At the HISS level, a (0 1 0)-oriented surface of Al₂Ga₃N₂P₃ [No. 8] (7.1 Å thick layer) shows a calculated Eg (direct) of 2.880 eV.

At the sX-LDA level, a (1 0 0)-oriented surface of HKSn [No. 40] (9.3 Å thick layer) shows a calculated Eg (direct) of 0.425 eV.

In the lab, bulk AgSbS2 (miargyrite, monoclinic, Cc) shows a band gap of 1.72 eV (powder, diffuse reflectance spectroscopy). At the HSEsol+SOC level, the (010) surface of AgSbS2 [Pnma] (9.6 Å film) shows a calculated Eg (direct) of 2.276 eV.

At the PBEsol level, a (1 1 0)-oriented surface of K₃NbO₂S₂ [No. 42] (13.7 Å thick layer) shows a calculated Eg (direct) of 2.953 eV.

At the HISS level, a (1 1 0)-oriented surface of FLaO₄Te [No. 12] (11.8 Å thick layer) shows a calculated Eg (direct) of 6.167 eV.

At the N12 level, a (1 0 0)-oriented surface of ordered Mg₀.₄Cd₀.₂Zn₀.₄Se [No. 44] (6.2 Å thick layer) shows a calculated Eg (direct) of 2.168 eV.

At the HISS level, a 2D form of HfPtS₆Sn [No. 149] (2-layer-thick film) shows a calculated Eg (direct) of 2.962 eV.

At the HSE06 level, a (112̄0)-oriented surface of BiCaMg₂P [No. 156] (6.7 Å thick layer) shows a calculated Eg (direct) of 1.209 eV.

According to HSE06, the (0001) surface of hexagonal YH3O3 [P63/m] (5.2 Å film) has a calculated Eg (direct) of 5.385 eV.

According to HSE06, O₂RbSc [No. 122] has a calculated Eg (direct) of 4.991 eV.

According to PBEsol, a (1 0 0)-oriented surface of CdFrP [No. 129] (6.7 Å thick layer) has a calculated Eg (direct) of 0.387 eV.

At the HSE06 level, LaY2ScO6 [Cm] shows a calculated Eg (direct) of 5.300 eV.

According to HSE06, a (0 1 0)-oriented surface of K₂O₅S₂ [No. 11] (12.3 Å thick layer) has a calculated Eg (direct) of 4.556 eV.

According to HSE06+D3(BJ), a 2D form of ordered ReS₁.₅Se₀.₅ [No. 2] (2-layer-thick film) has a calculated Eg (direct) of 1.777 eV.

In experiments on LaSF (P4/nmm), the band gap is 2.8 eV (optical absorption edge). According to PBEsol, LaSF [P-6m2] has a calculated Eg (direct) of 1.448 eV.

According to HSE06@PBE, Sn2S3Se [Cm] has a calculated Eg (direct) of 1.988 eV.

According to HSE06, InNb₂Rh₂Sb [No. 122] has a calculated Eg (direct) of 0.885 eV.

According to HISS, a (112̄0)-oriented surface of ordered Cd₀.₅Hg₀.₅S₀.₂₅Se₀.₇₅ [No. 156] (10.7 Å thick layer) has a calculated Eg (direct) of 2.026 eV.

At the mBEEF level, SSeSn [No. 15] shows a calculated Eg (direct) of 1.661 eV.

At the PBEsol level, a (0 1 0)-oriented surface of BiS₆Sc₃ [No. 11] (3.8 Å thick layer) shows a calculated Eg (direct) of 2.122 eV.

Experiment gives BiCsS2 (P21/c) a band gap of 1.43 eV (β, CsSbS2 type). At the r2SCAN+SOC level, β-BiCsS₂ shows a calculated Eg (direct) of 1.875 eV.

According to optPBE-vdW, Pb₃SSe₂ [No. 11] has a calculated Eg (direct) of 0.561 eV.

In experiments on bulk GeMgO3 (Pbca), the optical gap is 5.68 eV (polycrystal, 295 K, diffuse reflectance). According to r2SCAN+D3(BJ), a 2D form of GeMgO₃ [No. 11] (1-layer) has a calculated Eg (direct) of 4.662 eV.

According to HSE12, ordered SnSSe₀.₅Te₀.₅ [No. 6] has a calculated Eg (direct) of 0.780 eV.